Calculations on FeNi3B2 (space group Fmm2, No. 42) (-0.75% biaxial strain in the (100) plane) with PBE yield a largest B–ligand distance in the first coordination shell of 2.148 Å and a lattice strain perpendicular to the (100) planes of 0.729 %.
Calculations on silicon carbide (SiC) (space group P63/mmc, No. 194) with PBEsol yield an average DOS within approximately ±0.2 eV of the Fermi level of 0.117 states/eV per atom and an energy relative to the R3m phase of 708.2 meV/atom.
With B3LYP+D3(BJ)-ATM, we obtain for HfTiO4 (space group C2/m) a calculated band gap Eg of 5.34 eV. Experiment gives HfTiO4 (orthorhombic, Pbcn) an optical gap of 3.42 eV (film, annealed, indirect allowed transition, XPS Hf:Ti 0.38:0.62, optical absorption).
Calculations on a sheet of Hg2In2O5 with PBE yield a CBM depth below vacuum of 7.34 eV.
Calculations on LiPTeO6 (space group Imma) with MACE-MPA-0 (machine-learned potential) yield a wavenumber of the lowest-lying optical phonon at the Brillouin zone centre (negative if imaginary) of 131.8 cm^-1.
With r2SCAN, we obtain for Al2AsP (space group P-4m2, No. 115) (-1.5% uniaxial strain along [110]) an E(ε) − E(0) of 1.314 meV/atom and a longitudinal stress in uniaxial tension (+) or compression (−) of -1.259 GPa.
With PBE, we obtain for Pb2ZrHfO6 (space group P4mm, No. 99) (remark: doubtful) an average distance from the Hf site to its first coordination shell of 1.979 Å.
With PBEsol, we obtain for rock-salt titanium nitride (+1% biaxial strain in the (001) plane) a volume per atom of 9.5 Å^3/atom. When unstrained TiN (Fm-3m) is measured, the volume is 9.51 Å³/atom (diffraction).
With PBEsol, we obtain for SiGe2C (space group P-4m2, No. 115) (+1.5% uniaxial strain along [100]) a volume per atom of 16.5 Å^3/atom.
With HSE06, we obtain for a two-dimensional (2D) nanosheet of MoTeSe a calculated band gap Eg of 0.39 eV.
Calculations on GeSiN2O (space group P21, No. 4) with GLLB-SC yield an electron effective mass m* of 0.44 m_0.
Calculations on SiSn (space group P63/mmc) with GFN1-xTB (tight binding) yield a bulk modulus K of 70 GPa.
With PET-OMat-S (machine-learned potential), we obtain for CoNi3Si8 (space group Pmmm) (+1.5% biaxial strain in the (001) plane, other dimensions held) an E(ε) − E(0) of 5.841 meV/atom and an avg. in-plane stress (+ = tension) of 4.683 GPa.
Calculations on a two-dimensional (2D) nanosheet of W2Se3Te with HSE06@PBE yield a calculated band gap Eg of 2.01 eV.
With HSE06@PBE, we obtain for open-framework Si (Si24) (space group Cmcm) (-3.6% uniaxial strain along [010], other dimensions held) a calculated Eg^dir of 0.930 eV. Experiment gives unstrained Si (Cmcm) a smallest direct gap of 1.51 eV (single crystal, optical absorption).
Calculations on cubic silver(I) oxide with LDA yield a C11 of 104.0 GPa, a C12 of 103.4 GPa and a C44 of -3.82 GPa.